DFT results

crystal & symmetry & system & experiment & functional & result \\
\hline
orthorhombic Al1 Pt5 Zn2 & Pbam, no. 55 & - & - & DFT-r2SCAN & density of states within about 0.4 eV of the Fermi level 0.351 states/eV per atom \\
hexagonal As1 Mg1 Ru1 & P$\bar{6}$2m, no. 189 & neutral Ru vacancy (V$_{Ru}$), 54-atom cell & - & DFT-HSE06 & density of states within about 0.4 eV of the Fermi level 0.357 states/eV per atom \\
monoclinic Al1 Ga1 In1 Sb3 & Pm, no. 6 & neutral In antisite on the Ga site (In$_{Ga}$) (site 1 of 2), 48-atom cell & - & DFT-PBEsol & theoretical gap between filled and empty levels 0.161 eV \\
tetragonal In2 Rh2 Sn1 & P4/mbm, no. 127 & (100)-oriented surface, 3.5 Å film & - & DFT-HSE06 & theoretical band gap 0.00 eV \\
trigonal Bi2 Cl9 Cs3 & P321, no. 150 & - & Bi2 Cl9 Cs3 (Pnma): optical gap = 3.28 eV (spectroscopic ellipsometry) & DFT-HSE06 & theoretical band gap 3.90 eV \\
rhombohedral S8 V1 Zr3 & R$\bar{3}$m, no. 166 & isolated sheet, 1 layer & - & rVV10 & density of states within about 0.2 eV of the Fermi level 0.405 states/eV per atom; spin polarisation near the Fermi level 99.57 %; largest spin moment on one atom 1.015 μB \\
Ca2BiO4 & Fd-3m & - & - & HSEsol & density of states within about 0.4 eV of the Fermi level 0.333 states/eV per atom \\
tetragonal Fe1 Ta4 Zn1 & P4/mcc, no. 124 & neutral Fe vacancy (V$_{Fe}$), 24-atom cell, from the pure elements & - & DFT-PBEsol & formation energy 2.45 eV \\
orthorhombic Ag2 Al9 Fe1 Ti4 & Cmmm, no. 65 & middle pair & - & MACE-MPA-0 (machine-learned potential) & interaction energy of the pair (negative for attraction) -0.090 eV \\
tetragonal Ba2 Nb1 O6 Tl1 & I4/m, no. 87 & Hg dopant on a Tl site (Hg$_{Tl}$), 1 in 4 & - & optB88-vdW & substitution energy 1.93 eV \\
orthorhombic Mo1 Se1 Te3 W1 & Pmm2, no. 25 & Br dopant on a Te site (Br$_{Te}$) (site 1 of 3), 1 in 12 & - & r2SCAN+rVV10 & substitution energy 0.48 eV \\
tetragonal Bi1 Li4 Sb3 Sr4 & I4mm, no. 107 & - & - & DFT-r2SCAN & formation energy -1.10 eV/atom \\